Computed values

At the GFN1-xTB (tight binding) level, tetragonal Ge7 Si1 (space group P$\bar{4}$m2) shows an average volume per atom of 24.0 Å³ per atom.
According to r2SCAN+D3(BJ), monoclinic vanadium(V) sulfide (space group P2$_1$/m) ([010] axis strained uniaxially by +0.5%) has a d$_{max}$ from V to its first coordination shell of 2.613 Å.
At the TASK level, gamma-selenious anhydride (ε$_{biax}$ = -1% in the (001) plane) shows a calculated lowest direct bandgap of 4.832 eV.
At the SCAN+rVV10 level, monoclinic Cr1 Mo3 V8 (space group C2/m) (ε$_{biax}$ = +0.5% in the (100) plane) shows an electronic density of states near the Fermi level (within about 0.4 eV) of 1.140 states/eV per atom.
According to MS-B86bl, cubic Sn1 Ti3 (space group Pm$\bar{3}$m) (ε$_{biax}$ = -1.2% in the (110) plane) has an average volume per atom of 17.7 Å³ per atom.
According to MACE-MPA-0 (machine-learned potential), rhombohedral In3 O8 Sc1 Sr2 (space group R$\bar{3}$m) has a bulk modulus of 116 GPa.
According to SevenNet-l3i5 (machine-learned potential), Ba2Ni3PdP8 (space group P-4m2) has an elastic constant C$_{11}$ of 101.2 GPa, an elastic constant C$_{12}$ of 120.4 GPa, an elastic constant C$_{13}$ of 74.24 GPa, an elastic constant C$_{33}$ of 130.8 GPa and an elastic constant C$_{44}$ of 34.15 GPa.
At the DFT (PBEsol) level, hexagonal Ba5 Ga5 Sn1 (space group P$\bar{6}$m2) (ε$_{biax}$ = +1.2% in the (0001) plane) shows an average volume per atom of 30.7 Å³ per atom.
According to optB86b-vdW, orthorhombic C3 Si2 V1 (space group Cmc2$_1$) (56% unlike-species pairs, Cmc21 ordering) (remark: doubtful: it includes the strain energy of another functional's geometry) has a formation enthalpy of 0.04 eV per atom.
At the DFT-LDA level, rhombohedral Ag1 C1 O3 (space group R$\bar{3}$c) shows an electronic density of states near the Fermi level (within about 0.2 eV) of 0.511 states/eV per atom.
At the PET-OMat-S (machine-learned potential) level, monoclinic La8 S3 Sb2 Sc2 Se1 (space group C2/m) shows a Hill-averaged shear modulus G$_H$ of 19.74 GPa, a polycrystalline Young's modulus (Hill) of 52.43 GPa, a VRH Poisson's ratio of 0.328, a longitudinal wave velocity of the polycrystalline aggregate of 3.705 km/s, a S-wave velocity of the polycrystalline material of 1.875 km/s and a Debye temperature (elastic) of 201.6 K.
At the rVV10 level, triclinic C$_6$H$_{18}$N$_8$O$_6$S$_2$ (space group P$\bar{1}$) (-3.6% biaxial strain in (001), no Poisson relaxation) shows a calculated VBM–CBM gap of 2.62 eV.
At the SevenNet-l3i5 (machine-learned potential) level, tetragonal Co1 Ru1 Si1 (space group P4/nmm) (ε$_{biax}$ = +3% in the (001) plane) shows an average volume per atom of 12.8 Å³ per atom.
At the DFT (PBEsol) level, tetragonal Mg2 O3 Zn1 (space group I4/mmm) (ε$_{biax}$ = +1% in the (100) plane) shows a static ε$_r$ of 14.6.
According to MACE-MPA-0 (machine-learned potential), monoclinic Al2 As4 Ga4 P1 Sb1 (space group Cm) has a frequency of the lowest Γ-point optical mode (negative values denote imaginary frequencies) of 62.73 cm⁻¹.
According to DFT-LDA, cubic Al1 Cu1 Ga1 Ni1 (space group F$\bar{4}$3m) has an average volume per atom of 11.9 Å³ per atom.
At the r2SCAN meta-GGA level, MgPb4SSe4 (space group I4/m) shows an average volume per atom of 27.3 Å³ per atom.
According to DFT (PBEsol), tetragonal Mg1 Sc1 Zn1 (space group P4/nmm) has an electronic density of states near the Fermi level (within about 0.2 eV) of 0.714 states/eV per atom, a Hill-averaged shear modulus G$_H$ of 40.53 GPa, a polycrystalline Young's modulus (Hill) of 98.64 GPa, an elastic constant C$_{11}$ of 93.45 GPa, an elastic constant C$_{12}$ of 37.32 GPa and an elastic constant C$_{13}$ of 43.42 GPa.
According to r2SCAN+rVV10, triclinic Bi9 S2 Se4 (space group P$\bar{1}$) (remark: doubtful: it includes the strain energy of another functional's geometry) has a formation enthalpy of -0.23 eV per atom.
According to DFT (PBEsol), orthorhombic As1 Rh2 Si1 (space group Pmc2$_1$) has an average volume per atom of 14.5 Å³ per atom.
At the mBEEF level, NaCl-type mercury(II) selenide shows an average volume per atom of 23.6 Å³ per atom. In the lab, HgSe (F-43m) shows a volume of 28.07 Å³/atom (diffraction).
At the rev-vdW-DF2 level, rhombohedral Al3 B4 N4 P3 (space group R3m) shows an average volume per atom of 10.8 Å³ per atom.
At the SCAN level, orthorhombic Ag1 Al1 Au1 (space group Fmm2) shows an electronic density of states near the Fermi level (within about 0.4 eV) of 0.230 states/eV per atom.
According to optPBE-vdW, Ti9Cd3CN2 (space group P-3m1) (remark: doubtful: it includes the strain energy of another functional's geometry) has a formation enthalpy of -0.73 eV per atom.